DFT results

With revPBE, we obtain for cubic Ti₃Sn [No. 221] an enthalpy of formation of -0.25 eV/atom. Calculations on hexagonal lutetium oxide [No. 191] with DFT (PBEsol) yield a minimum optical phonon frequency ω_min at the Γ point (imaginary modes negative) of 102.3 1/cm, a direction-averaged optical dielectric constant of 3.431, an isotropically averaged refractive index n(λ → ∞) of 1.852 and an optical anisotropy Δn (ne − no) of 0.285. Experiment gives Lu2O3 (Ia-3) an electronic permittivity of 4 and a refractive index of 1.9349 (at 589 nm). With WC, we obtain for HfW [R-3m] a N(E) within ~0.2 eV of EF of 1.331 states/eV per atom and a mean magnitude of the group velocity on the Fermi surface of 4.636 10⁵ m/s. With PET-MAD-S 1.6+D3(BJ) (machine-learned potential), we obtain for orthorhombic ordered Ga₀.₇₅Al₀.₂₅N [No. 38] (pressure: 1.5 GPa) a mean atomic volume of 11.0 A^3/atom. Calculations on tetragonal CdZnSn₂Sb₄ [No. 82] (-3% uniaxial strain parallel to [100]) with DFT (PBE) yield a mean atomic volume of 34.1 A^3/atom. With PBE+D3, we obtain for orthorhombic GaAlNSb [No. 25] a calculated E_gap of 0.00 eV. With MACE-MPA-0 (machine-learned potential), we obtain for Lu2ScAlO6 [P4/mmm] a mean atomic volume of 11.2 A^3/atom. Calculations on rhombohedral TaVCN [No. 160] with DFT (PBEsol) yield a N(E) within ~0.2 eV of EF of 0.420 states/eV per atom and a mean magnitude of the group velocity on the Fermi surface of 4.703 10⁵ m/s. With HSE06@PBE, we obtain for hexagonal cadmium sulfide [No. 194] (+1% uniaxial strain parallel to [112̄0]) a calculated lowest direct bandgap of 1.617 eV. When unstrained CdS (wurtzite, P63mc) is measured, the band gap is 2.5 eV. With rev-vdW-DF2, we obtain for monoclinic TaNbMo₃ [No. 8] (-1% uniaxial strain parallel to [010]) a mean atomic volume of 16.3 A^3/atom. With DFT (PBE), we obtain for LiMg6CrO8 [P4/mmm] a mean atomic volume of 9.4 A^3/atom. Calculations on Ru3NiSi4 [R3] with PET-OMat-S (machine-learned potential) yield a mean atomic volume of 12.7 A^3/atom. Calculations on tetragonal niobium tetratelluride [No. 124] with PET-OMat-S (machine-learned potential) yield a mean atomic volume of 30.0 A^3/atom. When it is measured, the volume is 27.67 Å³/atom (diffraction). With GW (G0W0 from PBE), we obtain for fluorite hafnium oxide (pressure: 6 GPa) a calculated lowest direct bandgap of 5.247 eV. Experimentally, HfO2 (monoclinic, P21/c) at ambient pressure has a smallest direct gap of 5.61 eV (powder, 300 K, diffuse reflectance). With optB86b-vdW, we obtain for monoclinic ZrTi₃Si₃Ge [No. 6] (biaxially strained by -4.5% in the (001) plane) a N(E) within ~0.2 eV of EF of 0.406 states/eV per atom. Calculations on hexagonal BaAu₅ [No. 191] with DFT (r2SCAN) yield a crystallographic density Dx of 13.89 g/cm^3, a mean nearest-neighbour distance of 2.908 Å, a length of lattice vector a of 5.880 Å and a mean first-shell distance at the Au site of 2.854 Å. Experiment gives BaAu5 (P6/mmm) a = 5.69, c = 4.54 Å (CaZn5 type). With DFT (r2SCAN), we obtain for tetragonal PbBi₂Te₄ [No. 119] (remark: doubtful: it includes the strain energy of another functional's geometry) an enthalpy of formation of -0.22 eV/atom. Measurements on PbBi2Te4 (R-3m) find a formation enthalpy of -150 kJ/mol. With DFT (LDA), we obtain for cubic Bi₂TiCoO₆ [No. 225] a N(E) within ~0.2 eV of EF of 0.396 states/eV per atom, a spin polarization ratio near the Fermi energy of 28.56 % and a largest on-site spin moment of 0.359 Bohr magnetons. Calculations on tetragonal cesium tetrachloropalladate(II) [No. 123] (cell parameters taken from Tl₂PdCl₄) with MACE-MPA-0 (machine-learned potential) (remark: without LO-TO splitting) yield an ω_max(Γ) of 312 1/cm. With SevenNet-l3i5 (machine-learned potential), we obtain for HfWSiPd [Pmmm] (remark: doubtful: it relaxed to a cell whose proportions differ from the given one's by over 8%) a minimum optical phonon frequency ω_min at the Γ point (imaginary modes negative) of 66.71 1/cm. Calculations on SnGeSiTe6 [Cc] with SevenNet-0 (machine-learned potential) (remark: doubtful: it relaxed to a cell whose proportions differ from the given one's by over 8%) yield an incompressibility of 8 GPa. With SevenNet-l3i5 (machine-learned potential), we obtain for NbTaCSi [R3m] an incompressibility of 179 GPa. With DFT (LDA), we obtain for tetragonal CdSnS₂ [No. 99] (pressure: 0.5 GPa) (remark: doubtful) a N(E) within ~0.2 eV of EF of 0.185 states/eV per atom. Calculations on Nb2O5 [Pbam] (+0.5% uniaxial strain along [010]) with DFT (PBEsol) yield a total (electronic + ionic) dielectric constant of 19.2. In experiments on unstrained Nb2O5 (amorphous), the static permittivity is 41.4 (ac value). With DFT (PBEsol), we obtain for tetragonal Pb₂TiSnO₆ [No. 107] a conduction-band effective mass of 0.32 m_e. With PET-OMat-S (machine-learned potential), we obtain for Sr2FeSO6 [Fm-3m] an incompressibility of 136 GPa. Calculations on hexagonal tungsten carbide [No. 186] (cell parameters taken from WN) with DFT (r2SCAN) yield a mean magnitude of the group velocity on the Fermi surface of 4.043 10⁵ m/s. Calculations on rhombohedral ordered AlP₀.₅As₀.₅ [No. 160] with DFT (PBEsol) yield a calculated lowest direct bandgap of 2.122 eV. Calculations on β-Sn3N4 [P63/m] with PET-OMat-S (machine-learned potential) yield an elastic stiffness c44 of 18.79 GPa. With DFT (r2SCAN), we obtain for hexagonal TaMoSe₄ [No. 187] (biaxially strained by +2.4% in the (0001) plane) a calculated E_gap of 0.00 eV. Calculations on rhombohedral RuFe₃Si₄ [No. 146] with PET-OMat-S (machine-learned potential) yield an enthalpy of formation of -0.52 eV/atom. Calculations on PbGe5 [P21] (+2% biaxial strain in the (001) plane) with DFT (PBE) (remark: doubtful) yield a strain energy per atom of 5.269 meV per atom.